Computed values

Crystal, Space group, Case, Theory, Calculated minimum direct energy gap [eV], measured
MoSeTe, P63mc, -, PBE, 1.300, -
GeSi5N8, #82, "(100) biaxial strain, ε = +1.5%", optB88-vdW, 3.808, -
BaPbHf2O6, #123, [100]–[001] shear strain: +5.4%, r2SCAN, 3.865, -
Sc6GaN7, #12, -, HSE06, 1.869, -
MgCd2Zn3O6, #21, "(010) biaxial strain, ε = +0.5%", HSE06@PBE, 2.027, -
Sc3Ga2AlN6, #8, "(100) biaxial strain, ε = +0.8%", PBE, 2.336, -
SnSi7, #215, "(001) biaxial strain, ε = -0.5%", HSE06, 0.739, -
Cs2NaInF6, Fm-3m, -, PBE, 5.285, -
K2O6BrCl, #160, -, r2SCAN, 4.803, -
ScYAl2O6, #146, -, PBE, 4.809, -
Sn2PbZrO6, #225, -, GW (G0W0@PBE), 2.236, -
SnSSe, -, atomically thin sheet, HSE06, 2.110, -
cubic perovskite LiTaO3, -, -, HSE06@PBE, 4.899, LiTaO3 (R3c): smallest direct gap 4.9 eV (298 K)
MgCd4Zn3O8, #6, "[001] axis strained by +2.4%, remaining dimensions unchanged", LDA, 0.297, -
4H-SiC, P63mc, +3.6% shear strain between [11-20] and [1-100], HSE06@PBE, 4.275, "unstrained SiC (cubic, F-43m): smallest direct gap 6.0 eV (300 K)"
Al3P2As, #156, "[0001] axis strained by +1.5%, remaining dimensions unchanged", PBEsol, 2.323, -
Sc3AlGaN5, #44, "(010) biaxial strain, ε = +2.25%", WC, 1.004, -
MgO, #136, lattice parameters set to ZnO values, HSE06, 5.315, "unstrained MgO (rock salt, Fm-3m): band gap 7.83 eV"
Mg3ZnO4, #221, "[111] axis strained by +2.4%, remaining dimensions unchanged", HSE06@PBE, 4.876, -
HfZrSnSe6, -, "atomically thin sheet, +3% in-plane biaxial strain", PBEsol, 0.869, -
Cd4HgS5, #156, +1.6% strain applied along the [0001] axis, PBEsol+D3(BJ), 0.677, -
LaOCl, #129, -, GW (G0W0@PBE), 6.745, -
Ga2AlAs2Sb, #44, -2.25% strain applied along the [100] axis, GW (G0W0@PBE), 1.103, -
CsKH2F4, #97, "(001) biaxial strain, ε = +0.8%", HSE06@PBE, 8.636, -
ZnS, #194, -, PBEsol, 1.587, "ZnS (sphalerite, F-43m): band gap 3.6 eV"
Ag2AlGaSe4, #82, -, HSE06@PBE, 1.779, -
Cu2O, #224, +0.75% strain applied along the [001] axis, PBE, 0.443, "unstrained Cu2O (cuprite, Pn-3m): band gap 2.2 eV"
BaCaTi2O6, #123, -, SCAN, 2.322, -
3R-WS2, R3m, -4.5% biaxial strain in the (0001) plane, PBE+D3(BJ), 2.062, "unstrained WS2 (3R, R3m): smallest direct gap 2.06 eV (77 K, A exciton transition energy, exciton binding not added)"
BAlP2, P3m1, -, GW (G0W0@PBEsol), 1.971, -
bulk Janus 2H-MoSSe, -, under 1 GPa, vdW-DF-C09, 1.603, -
NaLaSn2O6, #123, -, HSE06, 3.897, -